formula, space group, theory, calculated band gap [eV], experimental value
Zr4MoC5, R-3m, r²SCAN, 0.00, -
Li4Ca3P4, #71, HSE06, 0.57, -
LiBaSb, #194, HSE06, 1.26, -
Zn2GeTe4, #82, HSE06, 0.96, -
Ba3Fe3NbSi2O14, P321, HSE06, 4.06, -
K2HfSe3, #12, r²SCAN+rVV10, 2.32, -
chalcopyrite LiInSe2, -, evGW0, 3.26, LiInSe2 (Pna21): band gap 2.85 eV
SrCaBe4N4, #164, HSE06, 2.10, -
S, #154, DD-RSH-CAM, 3.51, S (Fddd): band gap 2.5 eV
BiInS2, #11, HSE06, 0.17, -
Bi2GeTe4, #166, HSE06, 1.00, band gap 0.2 eV
Hg15Cd16MoO16Se16, #1, HSE06, 0.00, -
Ni2Te4Br, #63, HSE06, 0.00, -
inverse perovskite La3SnN, -, HSE06, 0.00, -
NaSbTe2, #166, HSE06, 1.15, "NaSbTe2 (alloy, Fm-3m): band gap 0.47 eV"
Zn3Ta2O8, #15, HSE06, 5.46, "band gap 4.5 eV (powder, UV-Vis diffuse reflectance)"
ScVO4, #13, HSE06, 3.53, "ScVO4 (I41/amd): optical gap 3.49 eV (77 K, lowest band of the luminescence excitation spectrum)"
InCrO3, #161, HSE06, 3.55, -
Mg2HgSe3, #119, DD-r²SCANH with spin-orbit coupling, 2.38, -
CdAlSbTe, #160, DD-r²SCANH with spin-orbit coupling, 1.78, -
BiO(NO3), Aem2, r²SCAN+D4, 3.37, -
ZrPt5As, P4/mmm, r²SCAN, 0.00, -
Hf3TiO8, #121, DD-r²SCANH with spin-orbit coupling, 5.76, -
GaAl2P3, #156, HSE06, 2.24, -